GeSc2Sb2Te7 (space group P3m1) by rev-vdW-DF2 => calculated density 5.942 g cm⁻³, mean nearest-neighbor separation 2.938 angstrom, unit cell dimension a 4.206 angstrom, c lattice constant 23.70 angstrom, ⟨dNN⟩ (Sc site, 6-fold coordination) 2.946 angstrom
CoFe6 (space group C2/m), biaxial ε∥ = +0.8%, (001) plane by PET-OMat-S (machine-learned potential) => energy difference ΔE with respect to the unstrained lattice 1.431 meV per atom, mean in-plane stress σ∥ (positive = tensile) 2.473 GPa
Li2CrO4 (space group Cmcm) by DFT (LDA) (remark: doubtful: it includes the strain energy of another functional's geometry) => ΔEf -2.35 eV per atom [experiment: Li2CrO4 (R-3): formation enthalpy -1389 kJ/mol (298.15 K, National Bureau of Standards evaluation of thermochemical measurements)]
Hg4SSeTe2 (space group Cm), in the Cd4SSeTe2 lattice by DFT-PBEsol => mean nearest-neighbor separation 2.626 angstrom, ⟨dNN⟩ (Hg site, 4-fold coordination) 2.701 angstrom
Ti2CaBaO6 (space group P4/mmm) by r²SCAN+D3(BJ)-ATM (remark: doubtful) => direction-averaged hole mass mh (harmonic mean) 1.214 m_e
GaInSe2 (space group P3m1), under uniaxial strain of +3% in the [11-20] direction, other dimensions fixed by r²SCAN+rVV10 => direction-averaged hole mass mh (harmonic mean) 0.188 m_e
ScGaN2 (space group R-3m), on the lattice of ScAlN2 by DFT (LDA) => mean nearest-neighbor separation 2.106 angstrom, ⟨dNN⟩ (Ga site, 6-fold coordination) 2.091 angstrom
Zn3MgO4 (space group Pm), at p = 4 GPa by MACE-MPA-0 (machine-learned potential) => volume 12.0 Å³/atom
wurtzite AlN (space group P63mc), +0.8% uniaxial strain along [11-20] by DFT-PBE => volume 10.8 Å³/atom [experiment: unstrained AlN (P63mc): volume 10.43 Å³/atom (diffraction)]
MgZnSeTe (space group Pmm2) by GW (G₀W₀@PBE) => calculated energy band gap 2.32 eV
21R-SiC (space group R3m), +1.5% biaxial strain in the (11-20) plane by DFT-r2SCAN => electron band mass 0.49 m_e [experiment: unstrained SiC (α, P63mc): electron mass 0.6 m_e (averaged effective mass)]
Al6CuIr (space group P-6m2), at p = 1.5 GPa by RPBE => volume 15.7 Å³/atom
SnGeSi4N8 (space group Pm), biaxial ε∥ = -2%, (001) plane by DFT-PBEsol => calculated energy band gap 2.90 eV
zinc blende ZnS (space group F-43m) by PET-OMat-S+D3(BJ) (machine-learned potential) => volume 19.5 Å³/atom [experiment: volume 19.09 Å³/atom (diffraction)]
Nb3TaS4Se4 (space group P3m1), +3.6% (0001) biaxial strain, out-of-plane dimension fixed by PBE+D3(BJ) => mean nearest-neighbor separation 2.549 angstrom, shortest Se–X distance (X in the first shell) 2.609 angstrom, first-shell Se bond distance (max.) 2.637 angstrom
W4SSe7 (space group Pm), +1.2% shear strain between [010] and [001] by PBE+D3(BJ) => mean nearest-neighbor separation 2.503 angstrom, shortest Se–X distance (X in the first shell) 2.531 angstrom, first-shell Se bond distance (max.) 2.543 angstrom
Ni2FeMn (space group Pmmm), biaxial ε∥ = +1%, (100) plane by PET-OMat-S (machine-learned potential) => volume 11.9 Å³/atom
GaAlSc2Cd2O8 (space group Pm) by DFT-PBEsol => ⟨dNN⟩ (Cd site, 4-fold coordination) 2.157 angstrom
GeSiO4 (space group Cmmm), +1.5% uniaxial strain along [100] by DFT-PBEsol (remark: without LO-TO splitting) => highest-frequency Γ mode without LO–TO splitting 859 1/cm
AlGa3In2N6 (space group Pm), biaxial ε∥ = -1.5%, (001) plane by HSE06@PBE => calculated lowest direct bandgap 1.597 eV
InGa2AlS6 (space group R3) by DFT-PBEsol => electron band mass 0.11 m_e
NiPtNb (space group Imm2) by DFT (LDA) => transverse acoustic velocity vT in polycrystalline form 2.580 km s⁻¹, elastic-constant Debye temperature TD 359.0 K
TiHfPb2O6 (space group Imm2) by LDA+U => lowest zone-center optical phonon frequency (negative if imaginary) -101.3 1/cm
Ruddlesden–Popper Ti3La2Li2O10, biaxial ε∥ = -1%, (110) plane by PET-OMat-S (machine-learned potential) => volume 11.6 Å³/atom